Task: estimate the DFT-PBE result for the (100) surface of orthorhombic ordered Zr0.5Ti0.5Si in #31 (7.4 Å film).
Answer: vacuum work function 3.80 eV

Task: estimate the DFT-r2SCAN result for antifluorite Na2O.
Answer: mean atomic volume 14.0 Å³ per atom
Experimentally, Na2O (Fm-3m) has a volume of 14.25 Å³/atom (diffraction).

Q: What does HSE06@PBE give for a sheet of ZnGeBr6 in R3 (1 layer)?
A: The ionization energy is 7.75 eV.

Task: estimate the PET-MAD-S 1.6 (machine-learned potential) result for the (0001) surface of Co3Si in P63/mmc (5.9 Å film).
Answer: specific surface energy 2.41 J m⁻²

Task: estimate the PBE+D3(BJ) result for an ultrathin sheet of orthorhombic SnMgO2I2 in #25 (1 layer).
Answer: calculated VBM–CBM gap 0.00 eV

Q: What does SevenNet-0+D3(BJ) (machine-learned potential) give for tetragonal SnPbSr4Ba2O2 in #115?
A: The mean atomic volume is 29.2 Å³ per atom.

Q: What does DFT-PBE give for the point defect v_As^0 (site 4 of 5) in monoclinic Al2Ga5P2As5 in #8 (42-atom cell)?
A: The calculated widest gap in the density of states around E_F is 0.369 eV and the calculated E_LUMO − E_HOMO is 0.000 eV.

Q: What does DFT-r2SCAN give for the point defect P_O (4-fold site) in orthorhombic HfO2 (hafnium oxide) in #61 (1 in 32)?
A: The total magnetic moment per cell is 1 μ_B and the largest atomic spin magnetic moment is 0.339 μ_B.

Task: estimate the DFT-r2SCAN result for the point defect Ge_P in trigonal In4PAs2Sb in #156 (1 in 4).
Answer: substitutional energy 1.01 eV

Q: What does DFT (LDA) give for the point defect Bi_Co in rhombohedral NiCoO2 (nickel cobalt oxide) in #166 (1 in 7)?
A: The electronic DOS in a window of about ±0.4 eV centered on the Fermi energy is 0.731 states/eV per atom, the spin polarisation of the electronic states near the Fermi level is -5.72 %, the total magnetic moment per cell is 0.860 μ_B and the largest atomic spin magnetic moment is 0.180 μ_B.

Q: What does DFT-PBE give for the (110) surface of thortveitite-type In2Ge2O7 in C2/m (5.3 Å film)?
A: The calculated VBM–CBM gap is 1.56 eV.
In experiments on bulk In2Ge2O7 (C2/m), the band gap is 4.43 eV.

Q: What does DFT (LDA) give for the (110) surface of tetragonal intermetallic NaYAgIn in #99 (5.1 Å film)?
A: The vacuum work function is 2.80 eV.

Q: What does revPBE+D3(BJ) give for the (110) surface of zincblende BiGa (13.4 Å film)?
A: The calculated VBM–CBM gap is 0.00 eV.

Task: estimate the SCAN result for rhombohedral InAlS3 (indium aluminum sulfide) in #161.
Answer: harmonic mean of the directional hole effective masses 0.694 m_e

Task: estimate the DFT-PBE result for the (111) surface of W (5.5 Å film) (remark: doubtful: it includes the strain energy of another functional's geometry).
Answer: specific surface energy 3.61 J m⁻²
In experiments on W (Im-3m), the mean surface energy is 2.9 J/m² (crystal-vapour).

Q: What does DFT-PBEsol give for the point defect v_La^0 in orthorhombic LaY3N4 (lanthanum yttrium nitride) in #65 (32-atom cell) (remark: doubtful)?
A: The total magnetic moment per cell is 0.478 μ_B and the largest atomic spin magnetic moment is 0.043 μ_B.